First-principles data

When InAlS3 (space group R-3) is calculated with DFT (PBEsol), the calculated smallest direct gap is 1.691 eV.
When Y₃SiN₄Br (space group #215) is calculated with DFT (PBE), the calculated smallest direct gap is 2.149 eV.
We ran vdW-DF-cx on tetragonal germanium(IV) sulfide (space group #122) and found that its calculated smallest direct gap is 2.221 eV.
When B₂AlAs₃ (space group #44) is calculated with GW (G0W0@PBE), the calculated smallest direct gap is 1.367 eV.
When BaSrZr2O6 (space group Fm-3m) (+1.6% biaxial strain in the (111) plane) is calculated with DFT (PBEsol), the calculated smallest direct gap is 2.987 eV.
Experimentally, AgAlSe2 (I-42d) has a band gap of 2.55 eV. We ran PBE+D3(BJ) on chalcopyrite silver aluminum diselenide and found that its calculated smallest direct gap is 1.097 eV.
We ran hybrid DFT (HSE06) on Mo₂SSe₂Te (space group #156) (under +4.5% shear between [112̄0] and [0001]) and found that its calculated smallest direct gap is 1.187 eV.
We ran revPBE+D3(BJ) on CsPbSnI5 (space group Fmmm) (+0.5% uniaxial strain along [010]) and found that its calculated smallest direct gap is 1.704 eV.
We ran DFT (PBE) on Na₂CuClBr₂ (space group #156) and found that its calculated smallest direct gap is 1.377 eV.
In the lab, Ga0.5Al1.5O3 (alloy, R-3c) shows a band gap of 7.88 eV (film, XPS energy-loss onset). When ordered Ga₀.₅Al₁.₅O₃ (space group #8) is calculated with DFT-LDA, the calculated smallest direct gap is 4.061 eV.
As measured, Ga2AlN3 (alloy, P63mc) has a band gap of 4.09 eV (film, photoluminescence peak). We ran HSE06@PBE on Ga₂AlN₃ (space group #36) and found that its calculated smallest direct gap is 3.972 eV.
When LuAlO₃ (LuAP) (space group #160) ((0001)-plane biaxial strain: -3%) is calculated with DFT (r2SCAN), the calculated smallest direct gap is 4.507 eV.